Simulation summary

PBE gives monoclinic IrPt7Ge2Si6 (space group Pm, monoclinic) a mass per unit volume of 12.45 g/cm^3, an average nearest-neighbor distance ⟨dNN⟩ of 2.439 Å, a lattice constant a of 5.647 Å, a unit cell dimension b of 3.644 Å, a unit-cell edge length c of 12.13 Å and a conventional-cell β of 90.36 deg.
PBE predicts that rutile-type FeF2 (+0.5% axial strain in the [001] direction) has an avg. transverse strain εT of -0.202 %.
PBEsol gives wurtzite ZnO a volume per atom of 11.9 A^3/atom. Experimentally, it has a volume of 11.90 Å³/atom (293 K, diffraction).
PBEsol gives orthorhombic W2SeS6O3 (space group Cmmm, orthorhombic) a mass per unit volume of 4.489 g/cm^3, an average nearest-neighbor distance ⟨dNN⟩ of 2.116 Å, a lattice constant a of 9.271 Å, a unit cell dimension b of 14.55 Å, a unit-cell edge length c of 3.768 Å and an average distance from the Se site to its 2 nearest neighbors of 1.884 Å.